With PET-OMAD-S (machine-learned potential), we obtain for ZrTiAu8 [P4/m] a volume of 17.0 Å³ per atom.
Calculations on PrFe2SiGe [Cmcm, #63] with PET-OMat-S (machine-learned potential) yield a volume of 16.5 Å³ per atom.
Calculations on Ga4PAsSb2 [Amm2, #38] with r2SCAN meta-GGA yield a volume of 25.0 Å³ per atom.
With PET-MAD-S 1.6 (machine-learned potential), we obtain for Na2AsPS4 [P1] (-1% uniaxial strain along [001]) a volume of 23.4 Å³ per atom.
Experiment gives Rb2PdHg2Cl8 (C2/m) a volume of 27.85 Å³/atom (diffraction). Calculations on Rb2PdHg2Cl8 [C2/m, #12] with mBEEF yield a volume of 30.6 Å³ per atom.
With DFT (PBEsol), we obtain for HfTaN [P3m1] a volume of 14.1 Å³ per atom.
Calculations on CsLiCu2Br4 [I222] with vdW-DF3-opt1 yield a volume of 29.7 Å³ per atom.
With r2SCAN+D3(BJ), we obtain for elemental nitrogen (N) [C2/c, #15] ([001] axis strained uniaxially by +1%) a volume of 19.9 Å³ per atom.
With SCAN, we obtain for WMoRh2 [P4/mmm, #123] a volume of 14.3 Å³ per atom.
In the lab, unstrained PdSi (Pnma) shows a volume of 14.51 Å³/atom (diffraction). With PET-OMAD-S (machine-learned potential), we obtain for MnP-type PdSi [Pnma] (-2% biaxial strain in the (001) plane) a volume of 14.3 Å³ per atom.
Calculations on NbRuIrCo [Pmmm, #47] (at a pressure of 1.5 GPa) with optB88-vdW yield a volume of 14.0 Å³ per atom.
As measured, KH (Fm-3m) has a volume of 23.15 Å³/atom (diffraction). Calculations on potassium hydride (KH) [R3m, #160] with BLYP yield a volume of 23.2 Å³ per atom.
When Cs2HfI6 (Fm-3m) is measured, the volume is 43.46 Å³/atom (diffraction). With DFT (PBEsol), we obtain for vacancy-ordered double perovskite caesium hafnium iodide a volume of 42.5 Å³ per atom.
Calculations on Y4AgAl3 [Pmmm, #47] with DFT (PBEsol) yield a volume of 22.9 Å³ per atom.
Calculations on FeAlGe [P4/nmm, #129] with HSE06 hybrid DFT yield a volume of 14.0 Å³ per atom.
Calculations on Cu2B2Te3S [C2] with DFT (PBEsol) yield a volume of 19.0 Å³ per atom.